Computed values

Formula; Symmetry; Functional; Remark; Result; measured
titanium tungsten germanide Ti2WGe2; P4/mbm; DFT-r2SCAN; -; "EFG tensor eigenvalue Vzz for Ge 6.55 ×10²¹ V/m²; ηQ(Ge) 0.68; magnitude of CQ(Ge) 31.0 MHz; maximum germanium nuclear quadrupole resonance (NQR) frequency 4.97 MHz"; -
thallium lead cerium telluride Tl3Pb2CeTe6; C2/m; r²SCAN+rVV10; -; DOS at EF with SOC 0.63 per eV per atom; -
Cs2Mn(SO4)F3; P21/c; r²SCAN+U; -; "average Bader volume per Cs atom 36.1 Å3; average Bader volume per Mn atom 7.7 Å3; average Bader volume per S atom 3.6 Å3; average Bader volume per O atom 17.0 Å3; average Bader volume per F atom 15.4 Å3"; -
thallium strontium uranium chloride TlSrUCl6; P-31c; r²SCAN+U; -; "n(Cl 3p) per atom summed over filled states 5.5; occupied Cl 3p band center relative to the valence band maximum -4.05 eV"; -
Rb5SbO4Cl2; Amm2; r²SCAN+rVV10; -; heat of formation -1.87 eV per atom; -
BaCl2·2H2O; P21/c; DFT-r2SCAN; -; "electron mass 8° off the [10−1] direction 0.43 mₑ; electron effective mass perpendicular to that direction 0.42 mₑ"; -
hafnium rhodium carbide Hf3Rh2C2; I4/mmm; DFT-r2SCAN; -; ρλ figure of merit along the worst transport axis 236 ×10⁻¹⁶ Ω m²; -
Sc6As3TeSe2; C2/m; DFT-r2SCAN; -; "n(Te 5s) per atom summed over filled states 1.7; barycentre of the filled part of the Te 5s band referenced to the Fermi energy -12.70 eV; n(Te 5p) per atom summed over filled states 4.7; barycentre of the filled part of the Te 5p band referenced to the Fermi energy -4.25 eV; n(Se 4p) per atom summed over filled states 4.8; barycentre of the filled part of the Se 4p band referenced to the Fermi energy -4.71 eV"; -
rhodium zinc antimonide Rh6Zn5Sb; Immm; DFT-r2SCAN; -; volume 13.8 Å^3/atom; -
bismuth copper indium selenide Bi2CuInSe5; Cmc21; r²SCAN shifted to the HSE06 gap + spin-orbit coupling; -; "n(0) 3.96; high-frequency dielectric constant 15.7; RI at 589 nm 4.40; long-wavelength birefringence 0.242; Δn at 589 nm 0.740; lowest photon energy with direct absorption coefficient α_dir ≥ 1 μm⁻¹ 0.99 eV"; -
iron palladium phosphide Fe3PdP4; Pm; DFT-r2SCAN; -; "average Bader volume per Fe atom 9.4 Å3; average Bader volume per Pd atom 14.1 Å3; average Bader volume per P atom 13.6 Å3"; -
Ag2Zn(CO3)2; R-3; DFT-r2SCAN; -; heat of formation -1.14 eV per atom; -
Sc2TeSe2; Immm; r²SCAN+rVV10; -; K0 49 GPa; -
potassium lithium mercury selenide KLiHgSe2; C2/m; r²SCAN+rVV10; -; me* 0.19 mₑ; -
Y8AsP4S3; R-3m; DFT-r2SCAN; metallic, and in good metals electrons carry most of the heat; "Pugh ratio (K/G) 1.45; longitudinal sound velocity 6.15 km s⁻¹; transverse acoustic velocity 3.69 km s⁻¹; average acoustic velocity 4.08 km s⁻¹; Debye temperature 430 K; minimum phonon thermal conductivity 0.94 W/m-K"; -
intermetallic HfCu4Sn; F-43m; DFT-r2SCAN; -; "mean net atomic charge of Hf from Bader analysis 1.47 e; mean net atomic charge of Cu from Bader analysis -0.34 e; mean net atomic charge of Sn from Bader analysis -0.11 e"; -
cesium lutetium niobium chloride CsLuNb6Cl18; P-31c; DFT-HSE06; -; computed Eg 1.46 eV; -
intermetallic Rb2Pd2Hg; R-3m; r²SCAN+rVV10; -; "nearest-neighbour bond length d(Pd–Hg) 2.72 angstrom; nearest-neighbour bond length d(Rb–Pd) 3.09 angstrom"; -
Ca2FeIr3Ge4; P-4m2; DFT-r2SCAN; -; "average Bader volume per Ca atom 13.1 Å3; average Bader volume per Fe atom 13.8 Å3; average Bader volume per Ir atom 24.3 Å3; average Bader volume per Ge atom 16.4 Å3"; -
antiperovskite Ba3SnO; Pm-3m; r²SCAN+rVV10; -; "Pugh ratio (K/G) 1.46; longitudinal sound velocity 3.79 km s⁻¹; transverse acoustic velocity 2.27 km s⁻¹; average acoustic velocity 2.51 km s⁻¹; Debye temperature 235 K; minimum phonon thermal conductivity 0.46 W/m-K"; -
barium strontium bismuth oxide BaSr3Bi4O12; P1; DFT-r2SCAN; -; "pressure derivative of the band gap 4.0 meV/GPa; computed ∂Eg/∂(ln V) -0.48 eV; computed dE_g^dir/d ln V -1.09 eV; bulk modulus (K) 118 GPa"; -
barium uranium sulfide BaUS3; Imma; r²SCAN+rVV10; -; me* 1.80 mₑ; -
InTe2Se; P21/m; r²SCAN+rVV10; -; "interband part of Im ε(ω) at a photon energy of 0.5 eV 15; interband part of Im ε(ω) at a photon energy of 0.75 eV 10; interband part of Im ε(ω) at a photon energy of 1 eV 7.3; interband part of Im ε(ω) at a photon energy of 1.25 eV 11; interband part of Im ε(ω) at a photon energy of 1.5 eV 14; interband part of Im ε(ω) at a photon energy of 2 eV 17"; -
intermetallic Pt2CoAl; I4/mmm; DFT-r2SCAN; -; "d(log moment)/d(log volume) 0.52; bulk modulus (K) 216 GPa"; -
Sr3CrSb2O9; P-3m1; r²SCAN+U; -; DOS at EF with SOC 0.07 per eV per atom; -
sodium lithium actinium bromide Na2LiAcBr6; R3; r²SCAN+rVV10; -; "hole effective mass mh* in the (001) plane 8.5 mₑ; mh* (∥ c) 4.2 mₑ"; -
Ti4Si2CN; P-3m1; DFT-r2SCAN; -; K0 183 GPa; -
lanthanum nickel oxide La2NiO4; I4/mmm; DFT-HSE06; -; largest sphere-integrated Ni moment magnitude 1.62 Bohr magnetons; La2NiO4 (P42/ncm): ordered moment 1.7 μB (for Ni, roughly)
cesium ruthenium oxide Cs2RuO3; P-62c; r²SCAN+rVV10; -; "mean net atomic charge of Cs from Bader analysis 0.86 e; mean net atomic charge of Ru from Bader analysis 1.34 e; mean net atomic charge of O from Bader analysis -1.02 e"; -
Na3LaU2Te6; C2/m; r²SCAN+rVV10; -; heat of formation -1.32 eV per atom; -
iridium vanadium iodide IrVI6; P-31m; r²SCAN+U+rVV10; -; "conduction-band density-of-states effective mass 3.6 mₑ; CB effective density of states at 300 K 1.7e+20 cm⁻³; E(next same-spin CB) − E(lowest CB) 0.81 eV; hole effective mass mh* 3.4 mₑ; density-of-states mass md* for holes 3.4 mₑ; effective DOS Nv (T = 300 K) 1.6e+20 cm⁻³"; -
intermetallic Ca5LaPt6; Cmmm; DFT-r2SCAN; -; "spectral extent of optical hyperbolicity 0.00 eV; interband ε2 averaged over 800–2500 nm 35"; -